{"compound": "HfN5TiZr3", "space_group": "R3m", "method": "PBE", "DOS within ~0.4 eV of EF [states/eV per atom]": 0.325}
{"compound": "sinoite (disilicon dinitride oxide)", "system": "(110) facet, 9.4 Å film", "method": "PBE", "electron affinity (EA) [eV]": 3.12}
{"compound": "AlC4Ga3Li4", "space_group": "P-43m", "method": "PET-OMAD-S (machine-learned potential)", "bulk modulus B0 [GPa]": 130}
{"compound": "AlBaGa3Sr", "space_group": "P3m1", "system": "(11-20) facet, 4.4 Å film", "method": "LDA", "work function φ [eV]": 2.69}
{"compound": "MoW2", "space_group": "C2/m", "system": "(100) facet, 14.3 Å film", "method": "r²SCAN", "calculated band gap [eV]": 0.00}
{"compound": "Cd4Te3S", "space_group": "P-43m", "method": "PBEsol", "ρ_calc [g/cc]": 5.669, "avg. NN distance rNN [angstrom]": 2.659, "lattice constant a [angstrom]": 6.327, "average distance d_avg from S to the 4 nearest atoms [angstrom]": 2.576, "average distance d_avg from Te to the 4 nearest atoms [angstrom]": 2.798}
{"compound": "SSeW", "space_group": "P3m1", "system": "point defect As_S (site 1 of 4), 1 in 16", "method": "PBE+D3(BJ)", "substitution energy [eV]": 1.96}
{"compound": "GaInSe2", "system": "point defect Cd_In in a sheet, 1 in 9", "method": "r²SCAN", "highest spin moment of any atom [μ_B]": 0.094}
{"compound": "AgCdLi2", "space_group": "F-43m", "system": "(100) facet, 6.9 Å film", "method": "PBEsol", "work function φ [eV]": 3.67}
{"compound": "Mo2SSe3", "space_group": "P3m1", "system": "As substituting for S, 1 in 4", "method": "PBEsol", "calculated largest energy gap near the Fermi level [eV]": 0.414, "calculated energy gap between occupied and unoccupied states [eV]": 0.000}
{"compound": "TaP", "space_group": "P-6m2", "system": "(11-20) surface, 10.0 Å film", "method": "LDA", "work function φ [eV]": 4.43}
{"compound": "GaIn4P5", "space_group": "R3m", "method": "PBE", "mean atomic volume [Å³ per atom]": 25.3}
{"compound": "Zn2Cd3S3Se2", "space_group": "Cm", "method": "PBE", "mean atomic volume [Å³ per atom]": 24.9}
{"compound": "FeLiP", "space_group": "P4/nmm", "system": "(100) facet, 3.7 Å film", "method": "r²SCAN", "remark": "doubtful", "work function φ [eV]": 3.93}
{"compound": "Se2Te3Zn5", "space_group": "R3m", "system": "(11-20) facet, 6.4 Å film", "method": "WC", "remark": "doubtful: it includes the strain energy of another functional's geometry", "E_surf [J/m2]": 0.41}
{"compound": "fluorite-type SrCl2", "space_group": "Fm-3m", "system": "neutral Sr vacancy, 24-atom cell", "method": "r²SCAN", "mean radial shift ⟨Δr⟩ of the defect's first neighbours (negative if inward) [angstrom]": 0.085, "maximum displacement of a host atom from its unrelaxed position [angstrom]": 0.085}
{"compound": "beta-tin nitride", "method": "PBE", "calculated direct band gap [eV]": 0.293, "observed": "Sn3N4 (Fd-3m): band gap = 1.6 eV (powder, soft X-ray absorption and emission spectroscopy)"}
{"compound": "As2Ga3P", "space_group": "P63mc", "system": "(10-10) facet, 3.4 Å film", "method": "RPBE", "electron affinity (EA) [eV]": 3.05}
{"compound": "GeN4Si2", "space_group": "Cc", "system": "point defect Bi_Ge, 1 in 4", "method": "PBE", "remark": "doubtful: it includes the strain energy of another functional's geometry", "substitution energy [eV]": 4.47}
{"compound": "Ba3Sr", "space_group": "Fm-3m", "method": "r²SCAN", "DOS within ~0.4 eV of EF [states/eV per atom]": 1.462, "Hill-averaged shear modulus GH [GPa]": 5.59, "Young's modulus (Voigt–Reuss–Hill average) [GPa]": 13.90, "mixing enthalpy (reference states: Ba and Sr, both in space group Im-3m) [meV atom⁻¹]": 1.745, "ν_VRH": 0.243, "longitudinal sound velocity vl (polycrystalline) [km/s]": 2.231}
{"compound": "GeSiTi2", "space_group": "Pmmm", "system": "point defect Ga_Ge, under -1.2% of biaxial strain in the (100) plane (on the ordered crystal's own axes), 1 in 8", "method": "PW91", "DOS within ~0.4 eV of EF [states/eV per atom]": 0.665}
{"compound": "Fe2B (diiron boride)", "space_group": "I4/mcm", "system": "(101) facet, 4.8 Å film", "method": "LDA", "total magnetic moment per atom [μB per atom]": 1.43}
{"compound": "AsB2N", "space_group": "Cm", "method": "PBEsol", "average distance d_avg from As to the 4 nearest atoms [angstrom]": 2.030, "average distance d_avg from N to the 4 nearest atoms [angstrom]": 1.653}
{"compound": "In2NP", "space_group": "Pmc21", "method": "SevenNet-l3i5 (machine-learned potential)", "mean atomic volume [Å³ per atom]": 20.5}